Simulation summary

Calculations on ordered In0.25Ga0.5Al0.25As (Pmm2, no. 25) with r2SCANh yield a calculated minimum direct band gap of 1.361 eV.
Calculations on Sn3GeS4 (Pm) with HSE yield a calculated minimum direct band gap of 1.664 eV. In experiments on Ge0.25Sn0.75S (Pnma), the smallest direct gap is 1.31 eV (nanostructure, diffuse reflectance).
Calculations on ordered Ba1.5Sr0.5Ag2Se3 (Cm, no. 8) (-1.5% biaxial strain in the (100) plane) with HSE yield a calculated minimum direct band gap of 1.975 eV, an energy difference ΔE with respect to the unstrained lattice of 3.208 meV atom⁻¹ and a mean in-plane stress σ∥ (positive = tensile) of -1.264 GPa.
Calculations on ordered Mg0.25Cd0.75Se0.25Te0.75 (Pm, no. 6) with HSEsol yield a calculated minimum direct band gap of 1.383 eV.
With WC, we obtain for Mg6SnO8 (Fm-3m, no. 225) a calculated minimum direct band gap of 3.871 eV.
Calculations on wolframite-type magnesium tungsten oxide (P2/c, no. 13) (+0.8% biaxial strain in the (001) plane) with HSE yield a calculated minimum direct band gap of 4.913 eV. In experiments on unstrained MgWO4 (wolframite, monoclinic, P2/c), the band gap is 4.06 eV.
Calculations on Mg2Hg2Zn3Te7 (R3m, no. 160) with AM05 yield a calculated minimum direct band gap of 0.371 eV.
Calculations on ordered CdBeS1.5Se0.5 (R3m, no. 160) (-1.5% uniaxial strain along [1-100], other dimensions held) with sX-LDA yield a calculated minimum direct band gap of 2.166 eV.
Calculations on Sr2SH2 (I4/mmm) (on the lattice of Ba2SH2) with GGA-PBEsol yield a calculated minimum direct band gap of 2.226 eV.
Calculations on silver(I) dicyanamide (Pnma, no. 62) (+2% biaxial strain in the (001) plane, other dimensions held) with vdW-DF2 yield a calculated minimum direct band gap of 3.844 eV.
With LDA, we obtain for VIrGe (F-43m, no. 216) a calculated minimum direct band gap of 0.970 eV.
With HSE, we obtain for FrCu3S2 (P-3m1) a calculated minimum direct band gap of 2.904 eV.